According to SevenNet-l3i5+D3(BJ) (machine-learned potential), Ca2ZrTiO6 (Amm2) (remark: without LO-TO splitting) has a highest-frequency Γ mode without LO–TO splitting of 790 cm^-1.

At the r2SCAN+rVV10 level, GaS (R3̄m) ((0001) in-plane biaxial strain of +2.4%) (remark: without LO-TO splitting) shows a highest-frequency Γ mode without LO–TO splitting of 350 cm^-1. As measured, GaS (3R rhombohedral R-3m) has a highest zone-centre phonon of 362 cm⁻¹ (film, Raman).

According to SevenNet-l3i5 (machine-learned potential), ordered YSc₁.₅Ga₀.₅N₃ (P3m1) (remark: without LO-TO splitting) has a highest-frequency Γ mode without LO–TO splitting of 636 cm^-1.

At the DFT-PBE level, vacancy-ordered double perovskite Rb2SnBr6 (Fm-3m) (-0.5% biaxial strain in the (110) plane) (remark: without LO-TO splitting) shows a highest-frequency Γ mode without LO–TO splitting of 200 cm^-1.

According to PBE+rVV10L, clausthalite (PbSe) ((001) in-plane biaxial strain of +1%) (remark: without LO-TO splitting) has a highest-frequency Γ mode without LO–TO splitting of 50 cm^-1. Experiment gives unstrained PbSe (Fm-3m) a zone-centre TO phonon of 44 cm⁻¹ (300 K).

At the DFT (r2SCAN) level, HfWN₂ (P6̄m2) (remark: without LO-TO splitting) shows a highest-frequency Γ mode without LO–TO splitting of 610 cm^-1.

At the PET-OMat-S (machine-learned potential) level, LaBi₂O₄Cl (P4/mmm) (shear strain of +2.25% between the [110] and [001] directions) (remark: without LO-TO splitting) shows a highest-frequency Γ mode without LO–TO splitting of 517 cm^-1.

According to DFT-PBE, SiGe₂C (P4̄m2) (uniaxial strain ε = +0.5% along [100]) (remark: without LO-TO splitting) has a highest-frequency Γ mode without LO–TO splitting of 551 cm^-1.

At the DFT-PBEsol level, an atomically thin sheet of GeS (biaxially strained in plane by +1.5%) (remark: without LO-TO splitting) shows a highest-frequency Γ mode without LO–TO splitting of 336 cm^-1.

At the DFT (r2SCAN) level, AgAlTe₂ (I4̄2d) (uniaxial strain ε = +3% along [100]) (remark: without LO-TO splitting) shows a highest-frequency Γ mode without LO–TO splitting of 312 cm^-1.

According to MACE-MPA-0 (machine-learned potential), LiH (Fm3̄m) (uniaxial strain ε = +1.5% along [110]) (remark: without LO-TO splitting) has a highest-frequency Γ mode without LO–TO splitting of 686 cm^-1. Experiment gives unstrained LiH (Fm-3m) a highest zone-centre phonon of 590.4 cm⁻¹ (zone-centre TO phonon).

At the DFT-PBEsol level, Nb₂CP (P6₃/mmc) (remark: without LO-TO splitting) shows a highest-frequency Γ mode without LO–TO splitting of 629 cm^-1.

According to rVV10, CdNiCl₄ (C2/m) (remark: without LO-TO splitting) has a highest-frequency Γ mode without LO–TO splitting of 242 cm^-1.

At the SevenNet-l3i5 (machine-learned potential) level, HfCrN₂ (P6̄) (remark: without LO-TO splitting) shows a highest-frequency Γ mode without LO–TO splitting of 605 cm^-1.

At the MACE-MPA-0 (machine-learned potential) level, LiBiO₂ (R3̄m) (remark: without LO-TO splitting) shows a highest-frequency Γ mode without LO–TO splitting of 386 cm^-1.

At the MACE-MPA-0 (machine-learned potential) level, TiMoN₂ (Pmm2) (remark: without LO-TO splitting) shows a highest-frequency Γ mode without LO–TO splitting of 550 cm^-1.

According to PET-MAD-S 1.6 (machine-learned potential), MgZn₂O₃ (P3m1) ((0001) in-plane biaxial strain of +0.75%) (remark: without LO-TO splitting) has a highest-frequency Γ mode without LO–TO splitting of 596 cm^-1.

At the PET-OMat-S (machine-learned potential) level, CoRuAl₂ (P4/mmm) (remark: without LO-TO splitting) shows a highest-frequency Γ mode without LO–TO splitting of 365 cm^-1.

At the PET-OMAD-S (machine-learned potential) level, Tl2Se (P63/mmc) (at 0.5 GPa) (remark: without LO-TO splitting) shows a highest-frequency Γ mode without LO–TO splitting of 98 cm^-1.

According to DFT-PBEsol, AlGaPAs (Pmc21) (at 1 GPa) (remark: without LO-TO splitting) has a highest-frequency Γ mode without LO–TO splitting of 437 cm^-1.

At the SevenNet-l3i5 (machine-learned potential) level, HfSnSi2O8 (I-4m2) (remark: without LO-TO splitting) shows a highest-frequency Γ mode without LO–TO splitting of 968 cm^-1.

At the DFT-PBEsol level, NaCl (uniaxial strain ε = +1% along [001]) (remark: without LO-TO splitting) shows a highest-frequency Γ mode without LO–TO splitting of 174 cm^-1. As measured, NaCl (Fm-3m) has a highest zone-centre phonon of 164 cm⁻¹ (film, far-infrared transmission).

According to EAM (force field), CuCoPtNi (Pmmm) (remark: without LO-TO splitting) has a highest-frequency Γ mode without LO–TO splitting of 282 cm^-1.

At the MACE-MPA-0 (machine-learned potential) level, ordered Bi₂S₁.₅Te₁.₅ (Immm) (remark: without LO-TO splitting) shows a highest-frequency Γ mode without LO–TO splitting of 202 cm^-1.